Calculations on a free-standing 2D crystal of InGa₃Se₄ in Cm (1-layer-thick film) with PBE+D3(BJ) yield a mean electron effective mass of 0.16 electron masses.

Calculations on ScGa3Al2N6 in P3m1 with HSE03 yield a theoretical widest gap near the Fermi level of 3.475 eV and a theoretical gap between filled and empty levels of 3.475 eV.

When WS2 (R3m) is measured, the ionisation energy is 5.74 eV (film, 1 layer). Calculations on a free-standing 2D crystal of 3R-tungsten disulphide in R3m (2-layer slab) with PW91 (remark: doubtful) yield an ionization potential of 5.24 eV.

When AlAs (zincblende, F-43m) is measured, the electron affinity is 3.5 eV (298 K). With hybrid DFT (HSE06), we obtain for cubic aluminum arsenide(110) surface (film thickness 8.0 Å) an electron affinity of 3.95 eV.

Calculations on the V_S⁰ defect in TeSO₆ in R3̄ (supercell of 32 atoms) with DFT (PBEsol) yield a net spin moment of the cell of 6.004 μB and a largest spin moment on one atom of 0.669 μB.

With LAK, we obtain for chalcopyrite BeSiAs₂(110) surface (film thickness 3.8 Å) (remark: doubtful: it includes the strain energy of another functional's geometry) a surface energy of 0.79 J/m².

Calculations on SnGe in R3̄m with DFT (PBEsol) (remark: doubtful) yield a density of states within about 0.2 eV of the Fermi level of 0.047 states/eV per atom.

With DFT-LDA, we obtain for WCu(110) surface in Cmme (film thickness 10.2 Å) (remark: doubtful) a density of states at the Fermi level of 0.617 states/eV per atom.

Calculations on Ti₄CS in I4̄m2 with DFT (PBE) yield a formation energy of -0.66 eV per atom.

Calculations on the (001) surface of Zr2Ag in I4/mmm (11.9 Å film) with EAM (force field) yield a surface energy of 1.96 J/m².

Calculations on Ti₃Co₂NiSi₃ in Amm2 with SCAN (remark: doubtful: it includes the strain energy of another functional's geometry) yield a formation energy of -0.79 eV per atom.

Calculations on Ta₅Nb in P2/m with PET-OMat-S (machine-learned potential) yield a volume of 18.3 Å³ per atom.